Computed values

Calculations on monoclinic Na4Y2ScInS8 [C2/m] (ε_biax = +1% in the (100) plane) with WC yield a calculated lowest direct bandgap of 1.083 eV.
With RS-DDH, we obtain for orthorhombic CBrF3 [Cmc21] a calculated lowest direct bandgap of 9.370 eV.
Calculations on orthorhombic CAuClSe [Cmcm] (ε_biax = -1% in the (010) plane) with HSE06+D3 yield a calculated lowest direct bandgap of 3.038 eV and a harmonic mean of the directional hole effective masses of 1.156 m_e.
Calculations on rhombohedral Y2ScAlO6 [R-3] with QSGW yield a calculated lowest direct bandgap of 7.563 eV and a median energy of optical transitions of 11.97 eV.
Calculations on Be2F3I [Cm] (+1.5% uniaxial strain along [010], other dimensions held) with DD-RSH-CAM yield a calculated lowest direct bandgap of 8.488 eV.
With HSE06, we obtain for monoclinic Cu4Cd2SnSiS2Se6 [Cm] (uniaxial [001] strain of +3%, laterally clamped) a calculated lowest direct bandgap of 1.120 eV, a strain energy per atom of 6.152 meV/atom and a uniaxial normal stress (compression negative) of 2.949 GPa.
With r2SCAN+D3(BJ), we obtain for Ba4Au2BiP [Pmmm] a calculated lowest direct bandgap of 0.838 eV.
Calculations on triclinic C7H5Br2NO2 [P-1] (uniaxial [010] strain of +2%) with HSE06+D3(BJ) yield a calculated lowest direct bandgap of 3.770 eV and a harmonic mean of the directional hole effective masses of 2.537 m_e.
Calculations on orthorhombic CaZrO3 [Pnma] with HSE06 yield a calculated lowest direct bandgap of 5.702 eV.
With HSE06, we obtain for monoclinic Zn2In2As2SeS [Pm] (+3.38% shear, axes [100] and [010]) a calculated lowest direct bandgap of 0.916 eV and a median energy of optical transitions of 5.192 eV.
With PBEsol, we obtain for monoclinic CsTlIn2Cl4 [P2/m] (in the unit cell of RbTlIn2Cl4) a calculated lowest direct bandgap of 2.002 eV.
Calculations on trigonal Hf4SnS4Se6 [P3m1] (uniaxial [1-100] strain of +3%) with LDA yield a calculated lowest direct bandgap of 0.750 eV.
Calculations on orthorhombic CS2 [Pbcn] (at p = 0.5 GPa) with EV93 yield a calculated lowest direct bandgap of 3.082 eV.
With B3PW91, we obtain for N [P-1] (at 1 GPa) a calculated lowest direct bandgap of 9.189 eV. Measurements on N2 (Pa-3) find an optical gap of 8.5 eV (film, 6 K, VUV absorption).
With LDA, we obtain for monoclinic Mg3Sn4GeO8 [Pm] (at p = 4.5 GPa) a calculated lowest direct bandgap of 0.663 eV.
With HSE06, we obtain for γ-TeO2 [P212121] (uniaxial [001] strain of +2%) a calculated lowest direct bandgap of 4.633 eV, a median energy of optical transitions of 8.257 eV, a strain energy per atom of 0.327 meV/atom and a uniaxial normal stress (compression negative) of 0.328 GPa. In experiments on unstrained TeO2 (alpha-TeO2 (paratellurite), P41212), the smallest direct gap is 3.79 eV (powder, diffuse reflectance spectroscopy).
With r2SCAN0, we obtain for tetragonal In4PAs2Sb [P-4m2] a calculated lowest direct bandgap of 1.119 eV.
Calculations on hexagonal LuF3 [P63/mmc] with LC-ωPBE yield a calculated lowest direct bandgap of 15.68 eV.
Calculations on trigonal Ga3Sc4BN8 [P3m1] with PBEsol yield a calculated lowest direct bandgap of 2.084 eV.
With HSE03, we obtain for tetragonal Ba2ScTaO6 [P4/mmm] a calculated lowest direct bandgap of 2.307 eV. As measured, Ba2ScTaO6 (Fm-3m) has a band gap of 4.66 eV (powder, diffuse reflectance).
Calculations on Sr2AgO2Br [R-3m] with PBEsol yield a calculated lowest direct bandgap of 3.035 eV.
With HSE06, we obtain for trigonal SrZrTeO6 [P312] (at p = 6 GPa) a calculated lowest direct bandgap of 4.804 eV and a median energy of optical transitions of 11.57 eV.
Calculations on monoclinic Cu2ZnGeSTe3 [Cm] (ε_biax = -1.2% in the (001) plane) with HSE06 (remark: doubtful) yield a calculated lowest direct bandgap of 0.690 eV.
Calculations on trigonal ZrP2O6H2 [P-3m1] (ε_biax = -0.8% in the (0001) plane) with r2SCANh yield a calculated lowest direct bandgap of 6.019 eV.